Formula	Space group	Theory	a [angstrom]	Unit-cell edge length b [angstrom]	c-axis length [angstrom]	experiment
CrB-type CaSi	Cmcm	r2SCAN	4.5438	10.6964	3.9006	a = 4.59, b = 10.795, c = 3.91 Å (diffraction, on the paper's own axes)